Within HSE12, 4H-SnSe2 is found to have a computed band gap of 1.31 eV. Experiment gives SnSe2 (1T layered hexagonal (trigonal), P-3m1) a band gap of 1.0 eV (optical absorption). Within hybrid DFT (HSE06), kesterite Cu2ZnSnSe4 (space group I-4) is found to have a computed band gap of 0.90 eV. Measurements on it find a band gap of 1.05 eV (kesterite, direct, at zone centre, diffuse reflectance and transmission). Al2 Pd1 (space group Fm-3m) (+3.6% (001) biaxial strain, out-of-plane dimension fixed) was studied in optPBE-vdW, where its computed band gap equals 0.00 eV. Within HISS+SOC, Cu2 Na1 Se4 V1 (space group P-42m) (constrained to the AgCu2VSe4 lattice) is found to have a computed band gap of 2.10 eV. Ga2 La1 Mn2 (space group I4/mmm) was studied in hybrid DFT (HSE06) (remark: not the ground state), where its computed band gap equals 0.00 eV. 1T-NbSe2 (space group P-3m1) (uniaxial strain ε = -0.75% along [1-100]) was studied in optPBE-vdW, where its computed band gap equals 0.00 eV. Experiment gives unstrained NbSe2 (2H, P63/mmc) a band gap of 0 eV (a metal, no gap). Within hybrid DFT (HSE06), Cs2AgPbF6 (space group Fm-3m) is found to have a computed band gap of 0.00 eV. Within hybrid DFT (HSE06), La1 Mg4 Y1 (space group F-43m) (-4.5% biaxial strain parallel to (110)) is found to have a computed band gap of 0.00 eV. Ag3 K3 P2 (space group R-3m) (constrained to the K3Ag3As2 lattice) was studied in r2SCAN-L, where its computed band gap equals 1.40 eV. Within WC, Co2AlGe2 (space group P-3m1) (+1% biaxial strain in the (0001) plane) is found to have a computed band gap of 0.00 eV. Within hybrid DFT (HSE06), TaNi2B4 (space group Immm) is found to have a computed band gap of 0.00 eV. Within DFT (PBEsol), Al2 As5 Ga1 In2 (space group R3m) is found to have a computed band gap of 0.17 eV. La3 N3 Zn1 (space group P4/mmm) was studied in DFT (LDA), where its computed band gap equals 0.00 eV. Within DFT (LDA), C4 Nb1 Si2 W1 (space group P3m1) is found to have a computed band gap of 0.00 eV. Within HSE06+D3(BJ), HfZrSnS6 (space group R3) (at 0.5 GPa) is found to have a computed band gap of 1.08 eV. As4 Be1 Mg1 Si2 (space group I-4) was studied in hybrid DFT (HSE06), where its computed band gap equals 1.78 eV.